Simulation summary

| formula | symmetry | system | experiment | theory | remark | net magnetization [Bohr magnetons per atom] |
|---|---|---|---|---|---|---|
| CrCuGa2Ir2Mn2 | P-4m2 | - | - | LDA | doubtful | 0.6 |
| YFe2Al2 | I4/mmm | spins ferromagnetic | - | HSE06 | doubtful: the cell isn't fully relaxed | 1.0 |
| Ru2Si4Ti3V | Amm2 | uniaxially strained by -1.5% along [010] | - | PBEsol | - | 0.1 |
| FePb4 | P4/mcc | lattice parameters set to FeSn4 values | - | r2SCAN | - | 0.4 |
| Co4Ga3Mn | Pmmm | - | - | N12 | - | 0.6 |
| AgCu5Ni2 | C2/m | uniaxially strained by +2% along [001] | - | HSE06 | - | 0.2 |
| Au2Co2O6Te | C2/m | - | - | r2SCAN | - | 0.5 |
| Fe4Ni5 | I4/m | at p = 10 GPa | - | PBEsol | - | 1.5 |
| Co6Mn | C2/m | - | - | HSE06 | - | 2.1 |
| KRuO3 | P21/c | +1% biaxial strain in the (001) plane, other dimensions held | - | PBEsol | doubtful: two programs disagree under PBEsol | 0.2 |
| La2MgO6V | R-3 | - | - | r2SCAN | - | 0.1 |
| PdUZn | P-62m | - | - | r2SCAN | not the ground state | 0.9 |
| Ir4Mn5 | I4/mmm | at p = 6 GPa | - | PBEsol | not the ground state; doubtful: the run may have ended in a false, metastable or unconverged electronic or spin state | 0.2 |
| Sr2NiO2Br2 | I4/mmm | spins ferromagnetic | - | OFR2 | - | 0.1 |
| Fe3Ni2 | P4/mmm | uniaxially strained by +1.6% along [100] | unstrained Fe0.6Ni0.4 (alloy, Fm-3m): saturation moment per atom 1.673 μB (5 K, SQUID magnetometry) | HSE06 | doubtful: the cells may be in different spin or electronic states, so their differences needn't come from the stated change | 2.1 |
| MgMnO8W2 | P2 | all spins aligned parallel | - | HSE06 | - | 0.4 |
| Bi2F8Fe | C2/m | +1.5% (001) biaxial strain, out-of-plane dimension fixed | - | r2SCAN | - | 0.4 |
| CoMnZn2 | I4/mmm | at p = 6 GPa | - | PBEsol | - | 1.1 |
| Au3CoNi12 | P4/mmm | - | - | r²SCAN+rVV10 | - | 0.6 |
| FeRuIr4 | P2/m | - | - | LDA | - | 0.3 |
| orthorhombic CuO2Sr | - | - | - | HSE06 | - | 0.2 |
| CoNb2 | P-3m1 | - | - | WC | - | 0.3 |
| ScMnPb | P4/nmm | - | - | r2SCAN | - | 1.3 |
| CuCoBr2I2 | P1 | - | - | SCAN+rVV10 | - | 0.1 |
| ferberite (iron(II) tungstate) | P2/c | +1.5% biaxial strain parallel to (001) | - | optB88-vdW | - | 0.7 |
| Cu2FePd8 | C2/m | +2% biaxial strain parallel to (001) | - | r2SCAN | - | 0.5 |
| AuCoRu2 | P4/mmm | - | - | PBEsol | doubtful | 0.2 |
| Al2Fe3Si | P-3m1 | - | - | LDA | - | 0.2 |
| Ti4Ru2Fe4Ir2Zn3Ga | Fmm2 | - | - | r2SCAN | doubtful | 0.4 |
| AgCo4Cu | P4/mmm | - | - | LDA | - | 1.0 |
| Cl6CsFeMn | P312 | - | - | WC | not the ground state; doubtful: the smearing may have much effect on the result | 1.1 |
| CoCr3 | Cmcm | - | - | r2SCAN | doubtful | 0.8 |